formula	space group	case	observed	theory	remark	result
Mg₄VO₅	R-3m	temperature: 300	-	Boltzmann equation in PET-OMat, on a structure that the potential relaxed and DFT didn't	without scattering by spins	MLIP-BTE κ_l ∥ b at 300 K 22.75 W m⁻¹ K⁻¹; c-axis κ_lat at 300 K from Boltzmann transport with a machine-learned force field 15.64 W m⁻¹ K⁻¹
zirconium monogermanide	Pnma	-	-	isotropic Eliashberg theory in r2SCAN	-	isotropic Migdal–Eliashberg critical temperature 0.0 K
Mg₂Ge₂As₃P	C2	-	-	Boltzmann equation in r2SCAN	-	relative coherence contribution to the lattice thermal conductivity at 300 K (r2SCAN) 0.53 %; max/min LTC anisotropy at 300 K (DFT-r2SCAN + BTE) 1.14; lattice thermal conductivity along the least conductive direction at 300 K (BTE, r2SCAN) 13.52 W m⁻¹ K⁻¹; average frequency-normalised phonon broadening at 300 K at the r2SCAN level 0.8 %; Tr(κ_L)/3 at 300 K from DFT (r2SCAN) and the Boltzmann transport equation 14.26 W m⁻¹ K⁻¹
Sr₂CdAs₂(021) surface	Cmc2₁	-	-	r2SCAN	may be polar	surface energy 0.8 J/m2
ordered Hg₀.₂Cd₀.₈Te	R3m	temperature: 600, bands: hse06, carriers: holes, doping: 19	-	AMSET without the carriers' screening of phonons (r2SCAN's bands fitted to HSE06's, without spin-orbit coupling)	-	p-type Seebeck coefficient S (10¹⁹ cm⁻³, 600 K, AMSET) 434 uV/K; p-type PF_max (AMSET, 600 K) 12.1 μW/(cm K²); doping-optimised p-type AMSET power factor along the most favourable axis at 600 K 13.5 μW/(cm K²); best-to-worst-axis S²σ ratio at 600 K from AMSET, at the hole concentration that maximises the best-axis S²σ 1.4; peak p-type ZT at 600 K with an assumed lattice thermal conductivity 0.52
HfTi2N4	Cmcm	gap: HSE06	-	Meep, on r2SCAN	-	mask's best-focus shift between two pitches 6.5 nm; dense L/S contrast of the mask 98.7 %
Sr₂Hf₇O₁₆	R-3	-	-	r2SCAN	-	maximum directional lattice thermal conductivity at 300 K from the Boltzmann transport equation with r2SCAN 6.63 W m⁻¹ K⁻¹
L10 MnPd	P4/mmm	(211) surface	-	r2SCAN	-	surface energy 1.9 J/m2
double perovskite Ba₂CaIrO₆	-	-	-	r2SCAN	-	modulus of rigidity 66 GPa; Young's modulus E 168 GPa
Ba₃TiS₅	I4/mcm	-	-	r2SCAN	-	modulus of rigidity 24 GPa; Young's modulus E 61 GPa
schafarzikite-type MgSb₂O₄	-	-	-	HSE06	-	κ_L along a at 300 K (HSE06, BTE) 3.10 W m⁻¹ K⁻¹; lattice thermal conductivity κ_b at 300 K from HSE06 BTE calculations 3.10 W m⁻¹ K⁻¹; lattice thermal cond. κ_latt ∥ c (T = 300 K, HSE06, Boltzmann eq.) 5.84 W m⁻¹ K⁻¹; mean free path above which phonons carry half of the heat at 300 K (Boltzmann transport, HSE06) 26.5 nm; average lattice thermal conductivity without isotope scattering at 300 K from the Boltzmann transport equation using HSE06 4.07 W m⁻¹ K⁻¹; four-phonon scattering fraction for heat-carrying phonons at 300 K (BTE, HSE06) 15.4 %
Hg₅Ga₂Te₈	I-4m2	-	-	r2SCAN	-	r2SCAN λ_ep at a hole doping of 0.1 h⁺/atom 0.34; logarithmic average phonon frequency ω_log at 0.1 holes per atom in r2SCAN 5.0 meV; superconducting T_c from an anisotropic r2SCAN calculation at a hole concentration of 0.1 per atom 0.0 K; r2SCAN-calculated critical temperature for superconductivity at a hole doping level of 0.1 per atom 0.0 K
Ce2Ir3Al9	Cmcm	-	-	r2SCAN	-	crystal density 7.69 g/cm³; energy above the convex hull of competing phases -114 meV/atom; cohesive energy (E_coh) 5.30 eV/atom; D(E_F) 0.52 per eV per atom
Gd₂MoO₆	C2/c	-	-	r2SCAN+U	-	position of the strongest infrared absorption line 706 cm^-1; IR intensity of the strongest mode 1271 km/mol per formula unit; total IR intensity per unit volume 73.38 km/mol per Å³; relative contribution of the strongest band to the total infrared intensity 15 %; highest Γ-point phonon frequency without LO–TO splitting 867 cm^-1
LaMn4Al8	I4/mmm	-	-	r2SCAN	-	cell volume per atom 16 A^3/atom
Y₃AlO₆	Cmc2₁	-	-	r2SCAN, of the electrons alone, at long wavelengths	-	birefringence 0.021; index of refraction (n) 1.919
YMn₄Ga₄Al₄	I4/mmm	wavelength: 555, thickness: 10	-	r2SCAN	-	b* color value (+ yellow, − blue) 3; CIE 1976 a,b chroma 3; solar absorptance of a flat surface 41 %; visible light transmittance of a film 10 nm thick 21.3 %
defect chalcopyrite zinc indium telluride	-	-	-	r2SCAN+rVV10, averaged at 300 K	-	average hole effective mass 0.51 m_e
Ca₂Sb₂S₅	P2₁/c	-	density = 3.52 g/cm³ (X-ray density, X-ray diffraction)	r2SCAN+rVV10	-	crystal density 3.56 g/cm³; energy above the convex hull of competing phases 1 meV/atom; cohesive energy (E_coh) 4.10 eV/atom
La₃HfSb₅	P6₃/mcm	-	-	r2SCAN	-	ΔH_f -1.2 eV/atom
AgZn₂InTe₄	I-42m	-	-	r2SCAN	-	phononic thermal conductivity κ_ph parallel to the crystallographic a axis at 300 K from the BTE at the r2SCAN level 3.87 W m⁻¹ K⁻¹; κ_L along b at 300 K (r2SCAN, phonon BTE) 3.87 W m⁻¹ K⁻¹; κ_L along c at 300 K (r2SCAN-BTE) 3.63 W m⁻¹ K⁻¹; phonon mean free path at 50% cumulative lattice thermal conductivity at 300 K (BTE, r2SCAN) 108.9 nm; directionally averaged lattice thermal conductivity κ_l at 300 K for a monoisotopic composition (Peierls–Boltzmann equation, r2SCAN) 3.82 W m⁻¹ K⁻¹; Γ_4ph/Γ_total of heat-carrying phonons at 300 K (r2SCAN, BTE) 21.2 %
BiInTe	Pnma	-	-	r2SCAN	-	ΔH_f -0.3 eV/atom
Bi₂O₂(TeO₃)	Aem2	-	static permittivity = 62 (single crystal, along a, 295 K, AC dielectric measurement)	r2SCANh	-	static dielectric constant κ 29
Hf₂TaGe₂(201) surface	P4/mbm	-	-	r2SCAN	-	surface energy 2.0 J/m2